Simulation summary

Task: estimate the HSE06 result for YCdRbF₆ in P312 (constrained to the RbCdBiF₆ lattice).
Answer: calculated smallest direct gap 7.148 eV

Task: estimate the r2SCAN result for Sn₄SiGe₅ in Cm.
Answer: mean distance from Si to its 4 nearest neighbours 2.510 Å and mean distance from Ge to its 4 nearest neighbours 2.551 Å

Task: estimate the PBEsol+DMFT result for Sr2PdGa3 in P-6m2.
Answer: largest lasting moment of a d shell in the paramagnet 0.000 μB, largest instantaneous moment of a d shell 0.609 μB and mass enhancement of the quasiparticles 1.002

Q: What does PBEsol+DMFT give for NbNi in P4/mmm?
A: The calculated band gap is 0.00 eV.

Q: What does HSE03 give for Pd4S in P-421c?
A: The density of states within about 0.2 eV of the Fermi level is 0.392 states/eV per atom.

Task: estimate the GAM result for V in Im3̄m (body-centred cubic before optimization).
Answer: volume 13.6 Å³ per atom
When it is measured, the volume is 13.85 Å³/atom (diffraction).

Q: What does HISS+SOC give for AlSc₂Na₃Sb₃H₃ in R3?
A: The calculated smallest direct gap is 1.369 eV and the hole mass (harmonic mean over directions) is 0.756 m_e.

Task: estimate the r2SCAN result for Ni2SiO4 in Fd-3m (+1.6% biaxial strain in the (110) plane, other dimensions held).
Answer: largest spin moment on one atom 1.689 μB, energy relative to the unstrained cell 7.488 meV/atom and mean in-plane stress, positive in tension 7.783 GPa
In the lab, Ni2SiO4 (Pnma) shows an ordered moment of 2.08 μB (for Ni, the larger of two sites' moments, at 2 K, by neutron diffraction, on a powder).

Task: estimate the AM05 result for Al₉RuMo₂ in P312.
Answer: formation energy -0.24 eV per atom

Task: estimate the HSE06 result for VGe₂W₃ in P4/mmm.
Answer: calculated band gap 0.00 eV

Task: estimate the r2SCAN result for Al₂GaB₂N₅ in R3m.
Answer: lowest optical phonon at the zone centre (negative if imaginary) 118.1 cm⁻¹

Q: What does rSCAN give for K2AsF5 in I4mm?
A: The calculated band gap is 5.65 eV.

Q: What does HSE06 give for Ba2Sr2SSe3 in Pmmm (remark: doubtful: it includes the strain energy of another functional's geometry)?
A: The energy of mixing from Ba4SSe3 and Sr4SSe3 in the Pmmm structure is 24.75 meV/atom.

Q: What does HSE06 give for Mo₂TaZr in Fm3̄m?
A: The calculated band gap is 0.00 eV.

Task: estimate the r2SCAN result for LiLa2TaS4O2 in P1.
Answer: density 5.154 g/cm³, mean distance to the nearest neighbour 2.216 Å, lattice constant a 5.997 Å, lattice constant b 6.235 Å, lattice constant c 6.241 Å and mean distance from the Li site to its 6 nearest neighbours 2.689 Å

Task: estimate the PBEsol result for ZnCd5Se2Te4 in P3m1.
Answer: elastic constant C33 78.81 GPa, elastic constant C44 12.73 GPa, Poisson's ratio (Hill average) 0.349, longitudinal speed of sound in a polycrystal 3.362 km/s, transverse speed of sound in a polycrystal 1.618 km/s and elastic Debye temperature 172.3 K

Q: What does BEEF-vdW give for W₇Cr₂V₃ in Immm?
A: The volume is 14.7 Å³ per atom.

Task: estimate the HSE03+SOC result for Y₃SbBi₂ in P3̄m1.
Answer: density of states within about 0.2 eV of the Fermi level 0.136 states/eV per atom

Q: What does r2SCAN give for PdInSb in P4/nmm?
A: The volume is 22.7 Å³ per atom.

Q: What does CAM-B3LYP give for MgCaSrTe₃ in C2/c (remark: without LO-TO splitting)?
A: The highest zone-center phonon is 219 cm⁻¹.

Task: estimate the optB88-vdW result for Zn₂SrGeP in I4mm.
Answer: density of states within about 0.2 eV of the Fermi level 0.214 states/eV per atom

Task: estimate the TM result for CuNb₅ in P4/mmm.
Answer: volume 16.8 Å³ per atom

Q: What does r2SCAN give for Ag₄BC in P4/mmm (remark: doubtful: the cell and its end members may not have kept one structure)?
A: The energy of mixing from Ag2B and Ag2C in the Fm-3m structure is -3.808 meV/atom.

Q: What does HSE06 give for SrAl in P63/mmc (remark: doubtful)?
A: The density of states within about 0.2 eV of the Fermi level is 0.333 states/eV per atom.